DFT results

[CHGNet 0.3.0 (machine-learned potential)] tetragonal HfWO4 (I-4m2) (remark: doubtful: it relaxed to a cell whose proportions differ from the given one's by over 8%): volume = 14 A^3/atom
[PET-OMat-S (machine-learned potential)] cubic tin telluride, P = 2 GPa: volume = 31 A^3/atom; vs expt.: SnTe (Fm-3m) at ambient pressure: volume 31.55 Å³/atom (diffraction)
[PBEsol] tetragonal LaGaO3 (lanthanum gallate) (I4/mcm): volume = 12 A^3/atom; vs expt.: LaGaO3 (Pnma): volume 11.78 Å³/atom (diffraction)
[MEAM (force field)] orthorhombic NiCu (Pmmn), ε_biax = +0.75% in the (001) plane: volume = 11 A^3/atom
[PET-OMat-S (machine-learned potential)] ZrN (Fm-3m), at 9 GPa: volume = 12 A^3/atom; vs expt.: ZrN (Fm-3m) at ambient pressure: volume 11.99 Å³/atom (diffraction)
[MACE-MPA-0 (machine-learned potential)] hexagonal BaZrSe3 (P63/mmc), at 2 GPa: volume = 28 A^3/atom
[PBE] rhombohedral YAlO3 (yttrium orthoaluminate) (R-3c): volume = 10 A^3/atom; vs expt.: YAlO3 (P63/mmc): volume 12.34 Å³/atom (diffraction)
[PBE] 2H-silicon carbide (P63mc), P = 10 GPa: volume = 10 A^3/atom; vs expt.: SiC (P63mc) at ambient pressure: volume 10.34 Å³/atom (diffraction)
[PET-MAD-S 1.6 (machine-learned potential)] NaAgIBr (R3m): volume = 28 A^3/atom
[PET-MAD-S 1.6 (machine-learned potential)] trigonal B2PSb (P3m1): volume = 15 A^3/atom
[PBE] Ni6GeSi (P4/mmm), -3% biaxial strain in the (001) plane: volume = 11 A^3/atom
[PET-OMAD-S (machine-learned potential)] Ca2Pb3Sn3 (P-4m2): volume = 27 A^3/atom
[PBEsol] orthorhombic TiNbSi4 (Amm2): volume = 14 A^3/atom
[TPSS] tetragonal HfTaB2 (P4/mmm): volume = 13 A^3/atom
[CHGNet 0.3.0 (machine-learned potential)] orthorhombic HfSn3O8 (Cmmm), P = 3 GPa: volume = 11 A^3/atom
[PBEsol] tetragonal Ba2HfRuO6 (P4/mmm), ε_biax = -1.6% in the (001) plane (remark: not the ground state; doubtful): volume = 13 A^3/atom
[LDA] luzonite-type In3GaAs4 (P-43m): volume = 26 A^3/atom
[r2SCAN] hexagonal AuCuGa2O4 (P-6m2), P = 6 GPa: volume = 11 A^3/atom
[GFN1-xTB (tight binding)] hexagonal SiSn (P63mc): volume = 27 A^3/atom
[PBE] CuAu-ordered GaAlN2: volume = 11 A^3/atom
[PET-OMat-S (machine-learned potential)] monoclinic Ti3Te4 (C2/m), ε_biax = -1% in the (001) plane: volume = 24 A^3/atom
[r²SCAN+rVV10] monoclinic Sc6BN7 (C2/m): volume = 11 A^3/atom
[PET-OMat-S+D3(BJ) (machine-learned potential)] rhombohedral Li8PbO6 (octalithium plumbate) (R-3): volume = 9 A^3/atom; vs expt.: volume 9.24 Å³/atom (diffraction)
[EAM (force field)] orthorhombic TiW7 (Cmmm): volume = 16 A^3/atom